DFT results

[DFT-LDA] antifluorite Mg2Si: mean atomic volume = 20.8 Å3/atom [experiment: volume = 21.22 Å³/atom (diffraction)]
[DFT (PBE)] BaSrTi2O6 (Amm2): mean atomic volume = 12.9 Å3/atom
[DFT (PBEsol)] TaNb3N4 (Pmm2): mean atomic volume = 10.4 Å3/atom
[DFT (PBE)] In2GaP3 (P3m1): mean atomic volume = 24.6 Å3/atom
[PET-OMat-S (machine-learned potential)] B33 CuZr: mean atomic volume = 17.5 Å3/atom
[PET-OMAD-S+D3(BJ) (machine-learned potential)] GaAlP2 (P3m1): mean atomic volume = 19.8 Å3/atom
[MACE-MPA-0 (machine-learned potential)] hexagonal diamond Sn: mean atomic volume = 35.6 Å3/atom [experiment: Sn (I41/amd): volume = 27.06 Å³/atom (298 K, diffraction)]
[DFT (PBE)] CoNi3Si4 (Pmc21): mean atomic volume = 12.1 Å3/atom
[DFT (PBEsol)] Pb2SnTiO6 (P4mm), uniaxially strained by -2% along [100]: mean atomic volume = 13.1 Å3/atom
[PET-MAD-S 1.6 (machine-learned potential)] MgVAsO6 (Cm), +1.5% uniaxial strain along [001]: mean atomic volume = 12.4 Å3/atom
[MACE-MPA-0 (machine-learned potential)] Sn3GeSi2N8 (Pm), biaxial ε_∥ = +1.5%, (001) plane: mean atomic volume = 14.2 Å3/atom
[PET-OMAD-S (machine-learned potential)] α-quartz SiO2 (P3121): mean atomic volume = 12.9 Å3/atom [experiment: volume = 12.58 Å³/atom (298 K, diffraction)]